Calculated properties

Experimentally, Cs2 Ge3 S8 Zn1 (P21/c) has a volume of 27.55 Å³/atom (293 K, diffraction). vdW-DF3-opt2 predicts that Cs2 Ge3 S8 Zn1 (P2₁/c, #14) (remark: it relaxed far from the starting structure) has a cell volume per atom of 26.8 Å3/atom.
HSE06+D3 gives N8 Si5 Sr2 (Pmn2₁, #31) a cell length a of 5.654 Å, a unit cell dimension b of 6.759 Å and a length of lattice vector c of 9.259 Å.
vdW-DF2 predicts that kieserite-type FeSO₄·H₂O has a spin moment at the Fe site of 3.35 μB.
When CsAuI3 (I4/mmm) is measured, a = 8.285, c = 12.085 Å (tetragonal distorted perovskite, single crystal, 298 K, single-crystal X-ray diffraction). B3LYP gives tetragonal CsAuI₃ perovskite a cell length a of 8.805 Å and a length of lattice vector c of 12.961 Å.